Calculated properties

hexagonal Sc<sub>3</sub>Pd<sub>2</sub>GaSn<sub>3</sub> in P-6 by MACE-MPA-0 (machine-learned potential) → atomic volume 20.3 Å³/atom
TaS2 in R-3m, +3.6% uniaxial strain along [11-20] by rev-vdW-DF2 → atomic volume 19.8 Å³/atom [measured: unstrained TaS2 (Fmm2): volume = 35.06 Å³/atom (diffraction)]
tetragonal MgCdZn<sub>2</sub>O<sub>4</sub> in I-4m2 by sX-LDA → calculated direct gap E<sub>g</sub>,dir 3.422 eV
C6H14O5 in C2, at 1.5 GPa by r²SCAN+D3(BJ) → distance from H to its farthest first-shell neighbor 1.100 Å, relative volume change -6.549 %
cubic In<sub>3</sub>GeN in Pm-3m, P = 12 GPa by DFT (r2SCAN) → density of states within about 0.2 eV of the Fermi energy 0.174 states/eV per atom
trigonal Sn<sub>2</sub>SSe<sub>3</sub> in P3m1 by r²SCAN+D3(BJ) → calculated band-gap energy 0.00 eV
rhombohedral NiInSn in R3m by SevenNet-0 (machine-learned potential) → formation enthalpy -0.03 eV/atom
rhombohedral Mg<sub>2</sub>RuFeO<sub>6</sub> in R3, R3 ordering, 54% unlike pairs by DFT (PBEsol) (remark: doubtful) → magnetic moment 0.20 μB per atom
ScRe5 in C2/m by DFT (PBEsol) → formation enthalpy 0.08 eV/atom
hexagonal CdZr<sub>3</sub>C<sub>2</sub> in P6<sub>3</sub>/mmc by DFT (PBEsol) → atomic volume 16.2 Å³/atom
Cu3As in Pm-3n by SevenNet-0 (machine-learned potential) → atomic volume 13.3 Å³/atom [measured: Cu3As (P-3c1): volume = 13.48 Å³/atom (diffraction)]
orthorhombic WNiRu in Cmmm by DFT (PBEsol) → atomic volume 13.2 Å³/atom
cubic Cs<sub>3</sub>VTe<sub>4</sub> in I-43m by HSE03 → calculated direct gap E<sub>g</sub>,dir 1.534 eV
tetragonal Sc<sub>2</sub>OS<sub>2</sub> in P4/nmm, +2.4% (001) biaxial strain by TM → atomic volume 17.7 Å³/atom
orthorhombic Al<sub>2</sub>OTe<sub>2</sub> in Imm2 by HSEsol → CBM effective mass 0.39 m₀
tetragonal La<sub>4</sub>TiTeSe<sub>2</sub> in I4/mmm by SevenNet-0 (machine-learned potential) → atomic volume 31.9 Å³/atom
monoclinic VCl<sub>3</sub> (vanadium(III) chloride) in C2/m by MS2 → magnetic moment 0.50 μB per atom
monoclinic PdTa<sub>2</sub>Te<sub>5</sub>Se in Cm by hybrid DFT (HSE06) → calculated band-gap energy 0.00 eV
trigonal Co<sub>2</sub>SbO<sub>6</sub> in P-31m by PET-OMat-S (machine-learned potential) (remark: without LO-TO splitting) → ω<sub>max</sub>(Γ) 647 cm^-1
tetragonal NbTiN in P4/nmm by hybrid DFT (HSE06) → B<sub>0</sub> 226 GPa
Ga4TeSe5 in C2 by DFT (PBEsol) → formation enthalpy -0.36 eV/atom
monoclinic HfTaSi<sub>4</sub>C<sub>6</sub> in Cm by DFT (PBEsol) → density of states within about 0.4 eV of the Fermi energy 0.271 states/eV per atom
Pb2Hg4SSe5 in P3m1 by DFT-LDA (remark: doubtful: it includes the strain energy of another functional's geometry) → formation enthalpy -0.23 eV/atom
hexagonal Li<sub>3</sub>PdGa<sub>2</sub>Al<sub>3</sub> in P-62m by PET-MAD-S 1.6 (machine-learned potential) → lowest zone-center optical phonon frequency (negative if imaginary) 86.05 cm^-1
tetragonal La<sub>2</sub>BiAs in P4/mmm, P = 2 GPa by HSEsol → density of states within about 0.2 eV of the Fermi energy 0.061 states/eV per atom
monoclinic OsS<sub>2</sub>Br<sub>12</sub> in C2/m by hybrid DFT (HSE06) → calculated band-gap energy 1.26 eV
monoclinic Ca<sub>2</sub>Nb<sub>2</sub>O<sub>7</sub> (calcium pyroniobate) in C2/m, +2% (001) biaxial strain, out-of-plane dimension fixed by DFT (r2SCAN) → average nearest-neighbor distance ⟨d<sub>NN</sub>⟩ 1.952 Å, distance from oxygen to the closest atom in its first coordination shell 1.839 Å, distance from O to its farthest first-shell neighbor 1.932 Å
monoclinic RuPd<sub>5</sub> in C2/m, +1.6% strain applied along the [100] axis by DFT (PBEsol) → density of states within about 0.2 eV of the Fermi energy 1.621 states/eV per atom, total energy per atom referenced to zero strain 2.559 meV atom⁻¹, tension-positive uniaxial stress 3.541 GPa
NbZr3SnO10 in R3m by MACE-MPA-0 (machine-learned potential) → lowest zone-center optical phonon frequency (negative if imaginary) 63.80 cm^-1
BaLaNO in R3m, -2.4% biaxial strain in the (0001) plane, other dimensions held by MACE-MPA-0 (machine-learned potential) → total energy per atom referenced to zero strain 15.68 meV atom⁻¹, average of the two in-plane principal stresses (tension taken as positive) -5.570 GPa
KLaHf2O6 in Amm2 by r²SCAN+rVV10 → directionally averaged hole effective mass (harmonic mean) 1.359 m₀
trigonal CsInMo<sub>2</sub>O<sub>8</sub> in P-3m1, +2.4% strain applied along the [11-20] axis by hybrid DFT (HSE06) → calculated band-gap energy 5.77 eV